DFT results

* CaMg2Bi2 in P-3m1: PET-OMat-S (machine-learned potential) V/N 30.9 Å^3/atom [measured: volume = 29.76 Å³/atom (diffraction)]
* LaYAl2O6 in R32, SL with (m, n) = (1, 1): SevenNet-0 (machine-learned potential) V/N 10.8 Å^3/atom
* MgTlH3 in Pm-3m: MACE-MPA-0 (machine-learned potential) V/N 13.0 Å^3/atom
* NbMoSSeTe2 in P3m1, SL with (m, n) = (1, 1): rev-vdW-DF2 V/N 22.7 Å^3/atom
* TiFeSn in F-43m: DFT (PBE) V/N 18.3 Å^3/atom [measured: volume = 21.14 Å³/atom (diffraction)]
* LiAu3 in P63/mmc: PET-MAD-S 1.6 (machine-learned potential) V/N 16.6 Å^3/atom [measured: LiAu3 (Pm-3m): volume = 15.68 Å³/atom (diffraction)]
* FeCuNi2 in P2/m: SevenNet-0 (machine-learned potential) V/N 11.2 Å^3/atom
* HgZnS2 in P3m1: PBE+D3(BJ) V/N 22.5 Å^3/atom
* TaWN in R-3m, SL with (m, n) = (2, 2): DFT (PBEsol) V/N 12.6 Å^3/atom
* In3PAs2 in Imm2: DFT-LDA V/N 26.4 Å^3/atom
* FePdPt2 in P4/mmm: MACE-MPA-0 (machine-learned potential) V/N 14.9 Å^3/atom
* HfZrBr3Cl3 in P-62m, SL with (m, n) = (2, 2): PBE+D3(BJ) (remark: doubtful) V/N 28.3 Å^3/atom
* Fe4CoNiPt2 in Pmmm, SL with (m, n) = (2, 2): EAM (force field) V/N 11.9 Å^3/atom
* Au2Pd3 in Immm: EAM (force field) V/N 15.6 Å^3/atom
* Ga2PAs in Cm: PET-OMAD-S (machine-learned potential) V/N 21.4 Å^3/atom
* CsSnI2Br perovskite in P4/mmm: r2SCAN meta-GGA V/N 45.7 Å^3/atom
* YAl2SiGe in P3m1, SL with (m, n) = (3, 3): PET-OMat-S (machine-learned potential) V/N 20.6 Å^3/atom
* Zn2SeTe in P3m1: DFT (PBE) V/N 26.4 Å^3/atom
* TaNb5C3N3 in P31m, SL with (m, n) = (1, 1): r2SCAN meta-GGA V/N 10.9 Å^3/atom
* ZrTaSi2 in Pmn21: DFT (PBE) V/N 16.5 Å^3/atom
* yttrium orthoaluminate in R-3c: DFT (PBE) V/N 10.4 Å^3/atom [measured: YAlO3 (P63/mmc): volume = 12.34 Å³/atom (diffraction)]
* Mg3Zn3SSe5 in Cm, 1 + 1 superlattice: DFT (PBE) V/N 24.6 Å^3/atom
* CsSnClI2 in P4/mmm: PET-OMat-S (machine-learned potential) V/N 44.9 Å^3/atom
* AlGaPAs in Pmm2, SL with (m, n) = (3, 3): DFT-LDA V/N 21.2 Å^3/atom
* MnAlSi in P4/nmm: SevenNet-0 (machine-learned potential) V/N 13.9 Å^3/atom
* Pt3Sn2TeS in R3m: MACE-MPA-0 (machine-learned potential) (remark: doubtful: it relaxed to a cell whose proportions differ from the given one's by over 8%) V/N 21.6 Å^3/atom
* MgCdO2 in P-4m2: DFT (PBEsol) V/N 13.9 Å^3/atom
* InAlSb2 in R3m: DFT (PBE) V/N 33.2 Å^3/atom
* CdZnSeS in Pmm2, SL with (m, n) = (1, 1): MACE-MPA-0 (machine-learned potential) V/N 24.8 Å^3/atom
* Sn2STe in R-3m: DFT (PBEsol) V/N 27.1 Å^3/atom
* bismuth antimonide in P21/m, SL with (m, n) = (4, 4): r2SCAN meta-GGA V/N 34.4 Å^3/atom
* Cu2TlInSe4 in I-4: PET-OMat-S (machine-learned potential) V/N 26.0 Å^3/atom